{"compound": "GeSc₂Te₄", "space_group": "I-4m2", "system": "pressurized to 3 GPa", "method": "MACE-MPA-0 (machine-learned potential)", "atomic volume [Å³/atom]": 27.9}
{"compound": "W₂NbMoGe₂Si₆", "space_group": "Pm", "system": "biaxially strained by +1% in the (001) plane", "method": "PET-MAD-S 1.6 (machine-learned potential)", "atomic volume [Å³/atom]": 14.2}
{"compound": "γ-P3N5", "space_group": "Imm2", "system": "+2.4% biaxial strain in the (001) plane", "method": "PBEsol+D3(BJ)", "atomic volume [Å³/atom]": 9.4, "expt.": "unstrained P3N5 (Imm2): volume = 9.25 Å³/atom (diffraction)"}
{"compound": "Ba₂HgZnO₄", "space_group": "P4/mmm", "method": "PET-OMat-S (machine-learned potential)", "atomic volume [Å³/atom]": 19.6}
{"compound": "CsCl-type YRh", "system": "-2.25% axial strain in the [001] direction", "method": "DFT (LDA)", "atomic volume [Å³/atom]": 18.8, "expt.": "unstrained YRh (Pm-3m): volume = 19.77 Å³/atom (diffraction)"}
{"compound": "Ga₃Al₃As₅Sb", "space_group": "Cm", "method": "DFT-PBE", "atomic volume [Å³/atom]": 24.8}
{"compound": "Mn₆RuPdN₂", "space_group": "P4/mmm", "system": "biaxially strained by +1.5% in the (001) plane", "method": "DFT-PBE", "remark": "doubtful", "atomic volume [Å³/atom]": 11.9}
{"compound": "Na₂CoGaO₄", "space_group": "C2/m", "system": "+1.6% axial strain in the [010] direction", "method": "PET-OMat-S+D3(BJ) (machine-learned potential)", "atomic volume [Å³/atom]": 9.9}
{"compound": "TiNiGe", "space_group": "Pnma", "method": "DFT-PBEsol", "atomic volume [Å³/atom]": 13.5}
{"compound": "Pb2ZrNbO6", "space_group": "I4mm", "method": "SevenNet-l3i5 (machine-learned potential)", "atomic volume [Å³/atom]": 14.6}
{"compound": "Ta₂WMo₂", "space_group": "Fmmm", "method": "rSCAN", "atomic volume [Å³/atom]": 16.5}
{"compound": "Ca₂ScNbO₆", "space_group": "Pmm2", "method": "MACE-MPA-0 (machine-learned potential)", "atomic volume [Å³/atom]": 13.9}
{"compound": "SRO", "space_group": "I4/mcm", "method": "SevenNet-l3i5 (machine-learned potential)", "atomic volume [Å³/atom]": 12.6, "expt.": "SrRuO3 (Pnma): volume = 12.08 Å³/atom (diffraction)"}
{"compound": "Mg₂TiSiO₆", "space_group": "R3", "system": "+2% axial strain in the [0001] direction", "method": "DFT-PBE", "atomic volume [Å³/atom]": 9.9}
{"compound": "ReSTe", "space_group": "R3m", "method": "PBE+D3(BJ)", "atomic volume [Å³/atom]": 19.8, "expt.": "ReSTe (F-43m): volume = 21.11 Å³/atom (296 K, diffraction)"}
{"compound": "Zr₃GeO₈", "space_group": "I-42m", "system": "biaxially strained by +0.8% in the (001) plane", "method": "DFT-PBEsol", "atomic volume [Å³/atom]": 11.0, "expt.": "unstrained Zr3GeO8 (I-42m): volume = 10.91 Å³/atom (diffraction)"}
{"compound": "MoWS₂Te₂", "space_group": "P-6m2", "system": "biaxially strained by +0.75% in the (0001) plane", "method": "PBE+D3(BJ)", "atomic volume [Å³/atom]": 20.7}
{"compound": "MnSnTa₂O₈", "space_group": "C2/m", "method": "PET-OMat-S (machine-learned potential)", "atomic volume [Å³/atom]": 15.1}
{"compound": "tantalum pentoxide", "space_group": "Cmmm", "system": "biaxially strained by -2% in the (100) plane", "method": "DFT-PBEsol", "atomic volume [Å³/atom]": 13.5, "expt.": "unstrained Ta2O5 (Pmmm): volume = 12.73 Å³/atom (diffraction)"}
{"compound": "alpha-PbO2-type titanium dioxide", "method": "SevenNet-l3i5 (machine-learned potential)", "atomic volume [Å³/atom]": 10.5, "expt.": "TiO2 (P42/mnm): volume = 10.41 Å³/atom (diffraction)"}
{"compound": "SrBaHfSnO₆", "space_group": "P4/mmm", "method": "DFT-PBEsol", "atomic volume [Å³/atom]": 13.9}
{"compound": "carbon", "space_group": "Fd-3m", "system": "biaxially strained by +0.5% in the (001) plane", "method": "SCC-DFTB (tight binding)", "atomic volume [Å³/atom]": 5.7, "expt.": "unstrained C (Fd-3m): volume = 5.67 Å³/atom (283 K, diffraction)"}
{"compound": "scheelite-type zirconium germanate", "method": "PET-MAD-S 1.6 (machine-learned potential)", "atomic volume [Å³/atom]": 10.5, "expt.": "volume = 10.41 Å³/atom (diffraction)"}
{"compound": "Ga₄Sb₃As", "space_group": "Cm", "system": "biaxially strained by -1% in the (001) plane", "method": "MACE-MPA-0 (machine-learned potential)", "atomic volume [Å³/atom]": 27.9}
{"compound": "Cu₂GaAlO₄", "space_group": "P2/m", "system": "pressurized to 2.5 GPa", "method": "MACE-MPA-0+D3(BJ) (machine-learned potential)", "atomic volume [Å³/atom]": 10.4}
{"compound": "W₂Mo₂S₃Se₅", "space_group": "P3m1", "method": "GFN1-xTB (tight binding)", "atomic volume [Å³/atom]": 18.6}
{"compound": "Cd2STe", "space_group": "P-4m2", "system": "+0.5% biaxial strain in the (110) plane", "method": "DFT (LDA)", "atomic volume [Å³/atom]": 27.8}
{"compound": "ScAgTi₂O₆", "space_group": "I-42m", "method": "DFT-PBE", "atomic volume [Å³/atom]": 11.0}
{"compound": "demicheleite-(I) (BiSI)", "space_group": "Pnma", "system": "+1.5% uniaxial strain along [010]", "method": "PET-OMAD-S+D3(BJ) (machine-learned potential)", "atomic volume [Å³/atom]": 27.2, "expt.": "unstrained BiSI (Pnma): volume = 29.62 Å³/atom (diffraction)"}
{"compound": "O'3-sodium nickel oxide", "system": "biaxially strained by -2.4% in the (001) plane", "method": "SevenNet-l3i5 (machine-learned potential)", "atomic volume [Å³/atom]": 9.9, "expt.": "unstrained NaNiO2 (C2/m): volume = 9.98 Å³/atom (diffraction)"}
{"compound": "CdPbSSe", "space_group": "R3m", "system": "biaxially strained by +0.8% in the (0001) plane", "method": "DFT-PBEsol", "atomic volume [Å³/atom]": 23.9}
{"compound": "cupric oxide", "space_group": "P4₂/mmc", "system": "pressurized to 8 GPa", "method": "CHGNet 0.3.0 (machine-learned potential)", "atomic volume [Å³/atom]": 10.4, "expt.": "CuO (C2/c) at ambient pressure: volume = 10.13 Å³/atom (diffraction)"}